| Compound | Space group | System | Theory | Remark | Result | experiment |
|---|---|---|---|---|---|---|
| monoclinic CHN5O3 | Cc, no. 9 | - | r2SCAN+D3(BJ) | - | bulk modulus 13 GPa | - |
| monoclinic rubidium potassium telluride RbKTe5 | Cm, no. 8 | - | MACE-MPA-0 (machine-learned potential) | - | volume 40.3 Å³ per atom | - |
| AgIn2H7 | R-3m | - | r²SCAN | - | volume 11.1 Å³ per atom | - |
| FeC4N6 | P42/mnm | - | PBEsol | without LO-TO splitting | highest zone-center phonon frequency 2331 cm⁻¹ | - |
| rhombohedral ordered In0.5Ga0.5S0.5Te0.5 | R3m, no. 160 | - | LDA | doubtful: it includes the strain energy of another functional's geometry | formation energy -0.44 eV per atom | - |
| triclinic Co-Pd-Pt-Ni compound Co2PdPtNi5 | P-1, no. 2 | P-1 configuration, 100% heteroatomic pairs | HSE06 | doubtful: the cells may be in different spin or electronic states, so their differences needn't come from the stated change | density of states within about 0.4 eV of the Fermi level 0.301 states/eV per atom; spin polarisation near the Fermi level -34.24 %; largest spin moment on one atom 2.248 μB | - |
| triclinic InHO | P-1, no. 2 | - | rev-vdW-DF2 | - | volume 15.7 Å³ per atom | - |
| monoclinic SnSrSb2O8 | C2/m, no. 12 | - | SevenNet-l3i5 (machine-learned potential) | - | shear modulus (Hill average) 23.47 GPa; Young's modulus (Hill average) 57.88 GPa; Poisson's ratio (Hill average) 0.233; longitudinal speed of sound in a polycrystal 3.722 km/s; transverse speed of sound in a polycrystal 2.197 km/s; elastic Debye temperature 285.0 K | - |
| orthorhombic Nb-Fe-Ir-Ni compound NbFeIrNi | Pmmm, no. 47 | -4.5% biaxial strain parallel to (001), zero out-of-plane strain | SCAN+rVV10 | - | net magnetic moment 0.38 μB per atom | - |
| triclinic C6H6N4O2 | P-1, no. 2 | - | LDA | doubtful | mean electron effective mass 2.98 electron masses | - |
| C8H8Br4 | P21/c | - | r2SCAN+D3(BJ) | doubtful | mean electron effective mass 2.38 electron masses | - |
| Au4Ag4Si | I4/mmm | - | PBEsol | - | volume 16.6 Å³ per atom | - |
| monoclinic PdHF6 | C2/m, no. 12 | +1.5% biaxial strain parallel to (001), zero out-of-plane strain | optB88-vdW | - | energy relative to the unstrained cell 0.947 meV/atom; mean in-plane stress, positive in tension 0.737 GPa | - |
| tetragonal Y-Ag-Cd compound Y2AgCd | P4/mmm, no. 123 | +2.4% equibiaxial strain in (001) | MACE-MPA-0 (machine-learned potential) | - | volume 25.9 Å³ per atom | - |
| orthorhombic Mg-In compound Mg5In | Amm2, no. 38 | - | PET-OMAD-S (machine-learned potential) | - | shear modulus (Hill average) 17.31 GPa; Young's modulus (Hill average) 45.07 GPa; Poisson's ratio (Hill average) 0.301; longitudinal speed of sound in a polycrystal 4.561 km/s; transverse speed of sound in a polycrystal 2.432 km/s; elastic Debye temperature 287.2 K | - |
| monoclinic barium yttrium zirconium oxide Ba2YZrO6 | C2/m, no. 12 | +2.25% equibiaxial strain in (010) | SCAN | - | density of states within about 0.2 eV of the Fermi level 0.978 states/eV per atom | - |
| tetragonal cobalt phosphide Co3P | I-4, no. 82 | - | r²SCAN | - | net magnetic moment 0.94 μB per atom | - |
| rhombohedral strontium vanadium oxide Sr3V2O8 | R-3m, no. 166 | ε_[1-100] = +1.5%, uniaxial | HSE06 | - | calculated band gap 5.22 eV | unstrained Sr3V2O8 (R-3m): optical gap = 3.75 eV (powder, diffuse reflectance edge) |
| NbPt3Se6Te2 | P3m1 | - | rev-vdW-DF2 | - | calculated band gap 0.00 eV | - |
| orthorhombic CsO2Cl | Cmcm, no. 63 | +3% biaxial strain parallel to (100), zero out-of-plane strain | HSE06 | - | calculated band gap 4.40 eV | - |
| hexagonal Ba-Ga-Sn compound Ba5Ga5Sn | P-6m2, no. 187 | - | r²SCAN | - | lattice constant a 5.999 Å; lattice constant c 11.00 Å; density 5.591 g/cm³; mean distance to the nearest neighbour 3.127 Å; shortest distance from Ba to its first shell of neighbours 3.463 Å; longest distance from Ba to its first shell of neighbours 4.492 Å | a = 5.995, c = 10.86 Å (diffraction) |
| Nb3In | Pm-3n | +1.5% uniaxial strain along [110] | r²SCAN | - | density of states within about 0.2 eV of the Fermi level 1.375 states/eV per atom; energy relative to the unstrained cell -1.381 meV/atom; uniaxial stress, positive in tension -0.667 GPa | - |
| monoclinic TaCsSb2O8 | C2/m, no. 12 | - | LAK | doubtful | mean electron effective mass 0.95 electron masses | - |
| orthorhombic Nb-Cu-Al compound Nb2Cu5Al | Pmmm, no. 47 | - | PET-OMat-S (machine-learned potential) | - | formation energy 0.13 eV per atom | - |